First-principles data

alpha-germanium monosulfide, free-standing 2D crystal, 4 layers
functional: HSE06
calculated electronic band gap: 2.11 eV
experiment: GeS (Pnma): band gap 1.6 eV (nanostructure, 60 layers, absorption edge)